| Compound | Symmetry | System | Functional | Remark | Result | measured |
|---|---|---|---|---|---|---|
| Zn3AuGaS5 | P1 | - | HSE06 | - | calculated Eg^dir 2.72 eV; calculated fundamental gap including spin–orbit effects 2.66 eV | - |
| ZrMn6Sn6 | P6/mmm | - | r2SCAN | - | D_calc 7.69 g cm⁻³; energy relative to competing phases 7 meV per atom; E_coh 3.57 eV atom⁻¹; DOS at the Fermi level 0.75 per eV per atom | - |
| L12 Ni3Ga | - | - | r2SCAN | - | formation enthalpy -0.28 eV atom⁻¹ | - |
| calcium yttrium aluminate (CaYAlO4) | I4mm | - | r²SCAN+rVV10 | or more | maximum eigenvalue of the hole effective-mass tensor 50 m_e | - |
| AgMg2InSe4 | Pmn21 | - | HSE06 | - | mean atomic volume 27.3 Å3/atom | - |
| Ta11V4 | P42/mnm | (001) surface | r2SCAN | - | surface energy γ 2.83 J m-2 | - |
| Li2In | Cmcm | - | r2SCAN | - | magnetic moment 0.00 μB/atom | - |
| MnFe3Ga2 | Cmmm | - | r2SCAN | - | compression modulus 125 GPa | - |
| alpha-thorium | - | - | r2SCAN | - | mean atomic volume 32.1 Å3/atom | volume = 32.86 Å³/atom (diffraction) |
| Mg4In5Ga | P-1 | - | r²SCAN+rVV10 | - | formation enthalpy -0.09 eV atom⁻¹ | - |
| tantalum heminitride (Ta2N) | P-31m | - | r²SCAN+rVV10 | - | shear modulus G 165 GPa; Young modulus 421 GPa | Ta2N (P63/mmc): Young's modulus = 400 GPa (film, vacuum annealed at 600 C, on sapphire, nanoindentation) |
| Sn3S4(001) surface | C2/m | - | r²SCAN+rVV10 | - | ionisation energy 5.37 eV | - |
| Ta3Cr8Al | P3m1 | - | r2SCAN | - | formation enthalpy 0.07 eV atom⁻¹ | - |
| Ca3Mn2O7 | I4/mmm | - | r2SCAN | - | shear modulus G 104 GPa; Young modulus 261 GPa | - |
| Ba2CoTeO6 | C2/m | - | r²SCAN+U | - | compression modulus 119 GPa | - |
| cubic double perovskite Ba2YbTaO6 | - | - | r2SCAN | - | mean atomic volume 14.8 Å3/atom | volume = 14.77 Å³/atom (diffraction) |